First-principles data

Crystal & Space group & System & Functional & Volume [Å³ per atom] & observed \\
\hline
rhombohedral ordered Mg0.8Zn0.2Se & R3m, rhombohedral & - & vdW-DF2 & 28.0 & - \\
orthorhombic CO2 (carbon dioxide) & Pnma, orthorhombic & under an applied pressure of 3 GPa & rev-vdW-DF2 & 12.0 & CO2 (Pa-3) at ambient pressure: volume = 14.82 Å³/atom (150 K, diffraction) \\